HSE06 gives silver phosphate in P3̄m1, #164 a calculated lowest direct bandgap of 2.446 eV.
PBEsol on HSE06 bands with spin–orbit coupling gives Zn₃BeS₄ in P4̄3m, #215 a directionally averaged electron mobility at room temperature of 358.8 cm²/(V s) and a μ_h (300 K, directional average) of 36.14 cm²/(V s).
HSE06 predicts that RuMo₂Ti in Immm, #71 (lattice fixed to that of TiV₂Ru) has a calculated band-gap energy of 0.00 eV.
r2SCAN predicts that Mg₂Ge₂PBi₃ in C2, #5 (under +6.75% shear between [001] and [010]) has a strain energy of 8.556 meV atom⁻¹ and a shear stress τ of 1.353 GPa.
Experiment gives VF4 (P21/c) a volume of 12.83 Å³/atom (diffraction). r2SCAN+rVV10 predicts that vanadium tetrafluoride in P2₁/c, #14 has a V/N of 12.0 Å³ per atom.
When In2Te (phase not stated) is measured, the formation enthalpy is -19.1 kcal/mol (298 K). MS2 predicts that In₂Te in P3̄m1, #164 (remark: doubtful: it includes the strain energy of another functional's geometry) has a ΔE_f of -0.16 eV atom⁻¹.
PET-MAD-S 1.6+D3(BJ) (machine-learned potential) predicts that Ga₅InP₃Sb₃ in P3m1, #156 (P = 1 GPa) (remark: without LO-TO splitting) has a highest-frequency Γ mode without LO–TO splitting of 374 1/cm.
Hartree-Fock predicts that Li3WO3F3 in R3 has a V/N of 10.5 Å³ per atom.
TM gives Ga₅CuTe₈ in P4̄2m, #111 (remark: doubtful: it includes the strain energy of another functional's geometry) a ΔE_f of -0.26 eV atom⁻¹.
As measured, unstrained TeO3 (R-3c) has an optical gap of 3.1 eV (at an unstated temperature, by diffuse reflectance). HSE06 predicts that β-tellurium trioxide ((112̄0)-plane biaxial strain: -1.5%) has a calculated band-gap energy of 3.10 eV.
PET-MAD-S 1.6 (machine-learned potential) gives Mo₂ZrN in P4/nmm, #129 a ΔE_f of -0.95 eV atom⁻¹.
HSE06 predicts that BiLiRb₂ in Cmcm, #63 ((001) in-plane biaxial strain of +2%, no out-of-plane cell relaxation) (remark: without LO-TO splitting) has a highest-frequency Γ mode without LO–TO splitting of 395 1/cm.
r2SCAN gives Mg2HfZr7Zn2 in I4mm (+3% uniaxial strain along [001], other dimensions held) (remark: without LO-TO splitting) a highest-frequency Γ mode without LO–TO splitting of 214 1/cm.
PET-MAD-S 1.6 (machine-learned potential) gives ZnMg₆Se₃Te₄ in R3m, #160 a K_0 of 42 GPa.
PBEsol gives ZnCdMg₂S₄ in R3m, #160 (remark: doubtful) an average ε_∞ of 7.399 and a directionally averaged long-wavelength refractive index of 2.720.
PET-OMAD-S (machine-learned potential) predicts that cadmium cyanamide in R3̄m, #166 (under +2.4% shear between [112̄0] and [11̄00]) (remark: without LO-TO splitting) has a highest-frequency Γ mode without LO–TO splitting of 2032 1/cm.
PBE0 gives CsKLuInCl6 in R3 a calculated band-gap energy of 5.11 eV.
LDA predicts that Al2InSe2S2 in Cm has a density of electronic states g(E) within roughly 0.4 eV on either side of the Fermi level of 0.219 states/eV per atom.
MACE-MPA-0 (machine-learned potential) gives PbY₄Ge₇ in Cm, #8 a G_Hill of 29.90 GPa, a VRH Young's modulus of 76.43 GPa, a highest Γ-point phonon frequency of the simulation cell of 197.6 1/cm, an excess enthalpy over a mechanical mixture of Cmcm YGe₂ and Cmcm YPb₂ of 68.74 meV atom⁻¹, a Voigt-Reuss-Hill Poisson ratio ν_VRH of 0.278 and a longitudinal acoustic velocity (polycrystalline average) of 3.872 km/s.
HSE06 gives Mg₄KSb₃ in R3̄m, #166 a calculated band-gap energy of 1.19 eV.
As measured, ZnV2O6 (C2/m) at ambient pressure has a smallest direct gap of 2.6 eV (powder, diffuse reflectance). HSE06 gives ZnV2O6 in Amm2 (at 2 GPa) a calculated lowest direct bandgap of 3.301 eV.
PET-OMAD-S (machine-learned potential) predicts that NaCaP in P-62m has a C44 of 33.16 GPa, a Voigt-Reuss-Hill Poisson ratio ν_VRH of 0.216, a longitudinal acoustic velocity (polycrystalline average) of 5.954 km/s, a transverse wave speed c_T in a polycrystalline solid of 3.584 km/s and a Debye characteristic temperature from elastic data of 420.0 K.
SevenNet-0 (machine-learned potential) predicts that Ag2GeS3 in Cmc21 has a minimum optical phonon frequency ω_min at the Γ point (imaginary modes negative) of 29.74 1/cm.
vdW-DF3-opt1 predicts that TlPtF₆ in C2/m, #12 (remark: doubtful: it includes the strain energy of another functional's geometry) has a ΔE_f of -1.58 eV atom⁻¹.